DFT results

Q: What does r2SCAN give for LiTlY2S4 (Cmcm)?
A: The principal component of the electric field gradient at the yttrium site is 1.53 ×10²¹ V/m² and the asymmetry parameter of the electric field gradient at Y is 0.35.

Task: estimate the r2SCAN result for MgZn2BeO4 (I-42m).
Answer: elastic tensor component C11 211 GPa, elastic tensor component C12 131 GPa, elastic tensor component C13 138 GPa, elastic tensor component C33 191 GPa, elastic tensor component C44 96.3 GPa and elastic tensor component C66 83.5 GPa

In experiments on KO3 (I4/mcm), the formation enthalpy is -260.2 kJ/mol, or -0.6742 eV/atom (298 K).
Task: estimate the r2SCAN result for potassium ozonide (I4/mcm).
Answer: formation enthalpy -0.7 eV per atom

Q: What does r2SCAN give for TiFeIr4Zn2 (P4/mmm)?
A: The Ti-3d N(EF) per eV per Ti atom is 0.14, the Fe-3d N(EF) per eV per Fe atom is 0.13, the Ir-5d N(EF) per eV per Ir atom is 0.22 and the Zn-3d N(EF) per eV per Zn atom is 0.009.

Task: estimate the r2SCAN result for the 119Sn Mössbauer spectrum of La2Pd4Ga3Sn (P-4m2).
Answer: Sn isomer shift relative to CaSnO3 or SnO2 1.74 mm/s, QS(Sn) 0.91 mm/s, principal component of the electric field gradient at the tin site -11.0 ×10²¹ V/m² and asymmetry parameter of the electric field gradient at Sn 0.00

Task: estimate the r2SCAN shifted to the HSE06 gap result for TbHoO2(CN2) (P3m1).
Answer: refractive index for 589 nm light polarised normal to the c axis 1.86 and nc(589 nm) 2.22

In the lab, CsH2PO4 (P21) shows a volume of 14.64 Å³/atom (diffraction).
Task: estimate the r2SCAN result for cesium dihydrogen phosphate (P2_1).
Answer: mean atomic volume 15 Å³/atom

Task: estimate the r2SCAN result for Ti4MnPd3 (P4/mmm).
Answer: ⟨V_Bader⟩(Ti) 10.5 Å3, ⟨V_Bader⟩(Mn) 16.0 Å3 and ⟨V_Bader⟩(Pd) 20.5 Å3

Task: estimate the r2SCAN result for Co3Te8 (R-3).
Answer: resistivity–mean free path product along the worst axis 92.0 ×10⁻¹⁶ Ω m² and transport spin polarisation 89 %

Task: estimate the r2SCAN result for Zr4Ni2In5 (P2/m).
Answer: Re εr at 633 nm wavelength 3.3 and ε″(633 nm) 22

Q: What does r2SCAN give for Ti3O (P-31c)?
A: The elastic tensor component C11 is 222 GPa, the elastic tensor component C12 is 174 GPa, the elastic tensor component C13 is 92.3 GPa, the elastic tensor component C33 is 337 GPa, the elastic tensor component C44 is 106 GPa and the elastic tensor component C15 is -27.3 GPa.

Task: estimate the r2SCAN result for LBO (LiB3O5) (Pna21).
Answer: bandgap pressure coefficient αP 55.9 meV/GPa, computed band gap volume deformation potential -4.84 eV, computed volume deformation potential of the minimum direct band gap -4.84 eV and incompressibility K 86.5 GPa

Q: What does r2SCAN give for MoPt3Si4 (Pnma)?
A: The elastic tensor component C11 is 353 GPa, the elastic tensor component C12 is 145 GPa, the elastic tensor component C13 is 109 GPa, the elastic tensor component C22 is 304 GPa, the elastic tensor component C23 is 163 GPa and the elastic tensor component C33 is 348 GPa.

Q: What does r2SCAN give for ScMg2Rh (I4/mmm)?
A: The elastic tensor component C11 is 120 GPa, the elastic tensor component C12 is 64.1 GPa, the elastic tensor component C13 is 51.2 GPa, the elastic tensor component C33 is 69.8 GPa, the elastic tensor component C44 is 56.8 GPa and the elastic tensor component C66 is 62.6 GPa.

Task: estimate the r2SCAN result for berthierite (FeSb2S4) (Pnma).
Answer: electron effective mass 1.70 m_0

Task: estimate the r2SCAN result for Cu2HfGa (Fm-3m).
Answer: 450 nm reflectance 47 %, 550 nm reflectance 48 %, 633 nm reflectance 49 % and 650 nm reflectance 48 %